KCuFe(PO4)2 (P21/c): calculated and measured properties

### Volume
| source | value | notes |
|---|---|---|
| r²SCAN+U | 12.46 Å³/atom | calculated |
| expt. | 12.39 Å³/atom | 293 K, diffraction |